[PBE+D3(BJ)] Pd2Te2SeS (space group P3m1, no. 156): density of states within about 0.2 eV of the Fermi level = 0.422 states/eV per atom, Drude plasma energy (mean over directions) = 4.999 eV, Drude plasma energy (in the basal plane) = 5.240 eV, Drude plasma energy (along c) = 4.477 eV, resistivity times mean free path, ρλ (mean over directions) = 13.42 10⁻¹⁶ Ω m², resistivity times mean free path, ρλ (in the basal plane) = 12.25 10⁻¹⁶ Ω m²
[DFT (LDA)] GaSe, sheet: electron affinity = 3.88 eV
[DFT-PBEsol] CuK5Sb2 (space group R-3m, no. 166), +2.4% biaxial strain in the (0001) plane, other dimensions held (remark: without LO-TO splitting): highest zone-center phonon frequency = 243 cm-1
[DFT-PBE] ReMoS4 (space group P-6m2, no. 187): density of states within about 0.2 eV of the Fermi level = 0.564 states/eV per atom
[AM05] Ru2HfSc (space group P4/mmm, no. 123): density of states within about 0.2 eV of the Fermi level = 0.430 states/eV per atom, mean Fermi velocity = 6.324 10⁵ m/s
[PBE0@PBE] ordered Hf0.5Zr0.5S2, 2D form, +1% uniaxial strain in its plane, at right angles to a shortest lattice vector: theoretical smallest direct gap = 2.915 eV
[LDA (VWN)] Cu7Mo6 (space group R-3m, no. 166), +3% biaxial strain in the (0001) plane: density of states within about 0.4 eV of the Fermi level = 0.836 states/eV per atom
[DFT (r2SCAN)] Cu3AuO8 (space group Amm2, no. 38): density of states within about 0.4 eV of the Fermi level = 0.431 states/eV per atom
[PET-OMAD-S (machine-learned potential)] Sn2HgN2 (space group P4mm): lowest optical phonon at the zone centre (negative if imaginary) = -38.82 cm⁻¹
[PBE0@PBE] Au3KS2 (space group C2/m, no. 12), +1.5% uniaxial strain along [001]: theoretical smallest direct gap = 2.855 eV
[SevenNet-l3i5 (machine-learned potential)] ordered Nb3Al0.5In0.5 (space group Pm-3, no. 200): formation energy = -0.09 eV/atom
[MACE-MPA-0+D3(BJ) (machine-learned potential)] MgSn7O8 (space group I4mm): formation energy = -1.61 eV/atom
[DFT-PBEsol] Hf2PbBaO6 (space group P4/mmm, no. 123), -1.6% biaxial strain in the (001) plane: mean electron effective mass = 0.77 m_e
[PBE+D3(BJ)] ε-InSe, +2% biaxial strain in the (0001) plane: lattice constant a = 4.105 Å, lattice constant c = 16.28 Å, density = 5.420 g/cm³, mean distance to the nearest neighbour = 2.673 Å, shortest distance from In to its first shell of neighbours = 2.673 Å, longest distance from In to its first shell of neighbours = 2.788 Å; vs lab value: unstrained InSe (P-6m2): a = 4.005, c = 16.64 Å (X-ray diffraction); unstrained InSe (phase not stated): density = 5.55 g/cm³
[PET-MAD-S 1.6 (machine-learned potential)] Al11Ga (space group Amm2, no. 38): bulk modulus = 82 GPa
[DFT-PBE] Zn2HgMgTe4 (space group P-4m2, no. 115) (remark: without LO-TO splitting): highest zone-center phonon frequency = 270 cm-1